{"compound": "Ni", "space_group": "No. 225", "system": "spins alternating (111) planes", "method": "DFT-PBE", "volume per atom [Å^3/atom]": 10.8, "expt.": "Ni (Fm-3m): volume = 10.94 Å³/atom (293 K, diffraction)"}
{"compound": "wurtzite GaSb", "method": "DFT-PBE", "volume per atom [Å^3/atom]": 29.8}
{"compound": "SnSi₅Ge₆", "space_group": "No. 5", "system": "+2% biaxial strain in the (010) plane", "method": "GFN1-xTB (tight binding)", "volume per atom [Å^3/atom]": 24.2}
{"compound": "ZrSi", "space_group": "No. 65", "method": "DFT-PBE", "volume per atom [Å^3/atom]": 18.2, "expt.": "ZrSi (Cmcm): volume = 17.49 Å³/atom (diffraction)"}
{"compound": "Ag2InGaSe4", "space_group": "I-4", "system": "-2.4% biaxial strain in the (110) plane", "method": "DFT-PBEsol", "volume per atom [Å^3/atom]": 25.2}
{"compound": "HfTi₃O₈", "space_group": "No. 115", "method": "GFN1-xTB (tight binding)", "volume per atom [Å^3/atom]": 10.8}
{"compound": "chalcopyrite MgSiN2", "space_group": "I-42d", "system": "+0.8% uniaxial strain along [001]", "method": "PET-OMAD-S (machine-learned potential)", "volume per atom [Å^3/atom]": 10.7}
{"compound": "Sn₂CdTe₃", "space_group": "No. 164", "method": "DFT-PBE", "volume per atom [Å^3/atom]": 31.2}